| crystal | symmetry | case | functional | remark | result | observed |
|---|---|---|---|---|---|---|
| trigonal BiGeLiS3 | P3m1 | - | MS2 | - | computed minimum direct band gap 1.180 eV | - |
| BaCu2InSe3S | Cm | -4.5% uniaxial strain along [010] | PET-MAD-S 1.6 (machine-learned potential) | - | strain energy E_s 8.851 meV atom⁻¹; tension-positive uniaxial stress -2.404 GPa | - |
| tetragonal Cl5Cs2Tl | I4mm | - | HSE06 hybrid DFT | - | optical absorption threshold at 10 per micron 4.252 eV; reflectance at 589 nm 6.509 %; RI at 589 nm 1.685; Im(ñ) at 589 nm 0.000; RI at 193 nm 1.810; Im(ñ) at 193 nm 0.922 | - |
| tetragonal AlN2OTa | P4mm | at a pressure of 10 GPa | WC | - | electron effective mass 0.52 m0 | - |
| cubic argon (Ar) | Fm-3m | at a pressure of 2 GPa | DFT-LDA | - | computed band-gap energy 8.35 eV | Ar (fcc, Fm-3m) at ambient pressure: band gap = 14.15 eV |
| Pd4CoNi4 | I4/mmm | - | HSE06 hybrid DFT | - | density of states within about 0.2 eV of the Fermi energy 0.286 states/eV per atom; spin polarization near E_F -28.76 %; highest spin magnetic moment among all atomic sites 2.365 Bohr magnetons | - |
| rhombohedral BaCl6Ni | R-3m | at a pressure of 1 GPa | DFT (PBEsol) | - | atomic volume 22.5 Å³ per atom | - |
| hexagonal AlBBaF2O3 | P63/m | - | DFT-LDA | - | computed band-gap energy 6.07 eV | AlBBaF2O3 (P-62c): optical gap = 7.52 eV (UV absorption edge) |
| La2PbZrO6 | R3 | - | HSE06 hybrid DFT | - | atomic volume 16.4 Å³ per atom | - |
| monoclinic C2Ge10SiSn3 | Cm | under uniaxial strain of +1.2% in the [010] direction | SevenNet-l3i5 (machine-learned potential) | - | strain energy E_s 0.492 meV atom⁻¹; tension-positive uniaxial stress 0.578 GPa | - |
| MgZn3O4 | Pm | +0.75% uniaxial strain along [001] | DFT (PBEsol) | - | atomic volume 11.9 Å³ per atom | - |
| cubic Cd3In | Pm-3m | biaxially strained by +2.4% in the (001) plane | r2SCAN-L | doubtful | strain energy E_s 6.068 meV atom⁻¹ | - |
| tetragonal Mn3Pt | P-4m2 | - | DFT-LDA | - | total magnetic moment per atom 0.00 Bohr magnetons per atom | - |
| hexagonal Mn6SnZn | P-6m2 | - | r2SCAN meta-GGA | not the ground state | total magnetic moment per atom 1.56 Bohr magnetons per atom | - |
| Au2GaGe2 | Cmc21 | - | DFT (PBEsol) | - | density of states within about 0.2 eV of the Fermi energy 0.287 states/eV per atom; polycrystalline shear modulus in the Voigt-Reuss-Hill approximation 20.93 GPa; Hill Young's modulus E_H 57.95 GPa; ν_H 0.384; polycrystalline longitudinal sound velocity 3.354 km/s; shear sound speed (polycrystalline) 1.454 km/s | - |
| monoclinic cadmium pyroniobate (Cd2Nb2O7) | C2/m | - | DFT (PBEsol) | - | heat of formation -2.17 eV atom⁻¹ | - |
| tetragonal InPd5Zr4 | P4/mmm | uniaxial strain ∥ [110]: +2%, transverse dimensions constant | r2SCAN+D3(BJ) | - | density of states within about 0.2 eV of the Fermi energy 0.908 states/eV per atom | - |
| tetragonal Ca2Ge3MgPt4 | P-4m2 | biaxially strained by -3% in the (110) plane | DFT-LDA | - | density of states within about 0.2 eV of the Fermi energy 0.467 states/eV per atom | - |
| monoclinic O8Si3Ti | P2/m | ε_biax = +1.5% in the (001) plane, all other strains zero | rigid-ion Morse (force field) | - | strain energy E_s 8.371 meV atom⁻¹; average of the two in-plane principal stresses (tension taken as positive) 9.763 GPa | - |
| rhombohedral F2HLi | R-3m | biaxially strained by +4.5% in the (11-20) plane | rSCAN | - | atomic volume 8.7 Å³ per atom | - |
| trigonal Au2CdGa2La | P-3m1 | under uniaxial strain of +3% in the [0001] direction | r2SCAN meta-GGA | - | atomic volume 21.4 Å³ per atom | - |
| ZrTaSnS6 | Cm | -0.5% biaxial strain in the (001) plane | r2SCAN+D3(BJ) | - | density of states within about 0.2 eV of the Fermi energy 0.242 states/eV per atom; strain energy E_s 0.343 meV atom⁻¹; average of the two in-plane principal stresses (tension taken as positive) -0.435 GPa | - |
| orthorhombic GeMgPb2Te4 | Cmmm | - | HSE06 hybrid DFT | doubtful: it includes the strain energy of another functional's geometry | heat of formation -0.40 eV atom⁻¹ | - |
| orthorhombic Nb11W | Immm | at a pressure of 10 GPa | DFT (PBEsol) | - | density of states within about 0.4 eV of the Fermi energy 1.236 states/eV per atom | - |